KCaCO₃F (space group P6̄m2, #187) was studied in revTPSS, where its theoretical E_gap equals 4.8 eV. Within DFT (PBEsol), magnesium plumbide (space group Fm3̄m, #225) (+0.75% biaxial strain in the (001) plane) is found to have a theoretical E_gap of 0.0 eV. InAlP2 (space group R3m) (at 8 GPa) was studied in GW (G0W0 from PBE), where its theoretical E_gap equals 1.8 eV. Measurements on In0.5Al0.5P (zincblende random alloy, F-43m) find a smallest direct gap of 2.6 eV (film, low-temperature optical absorption). rock-salt MgS (space group Fm-3m) (+2.25% biaxial strain in the (111) plane) was studied in HSE06@PBE, where its theoretical E_gap equals 3.6 eV.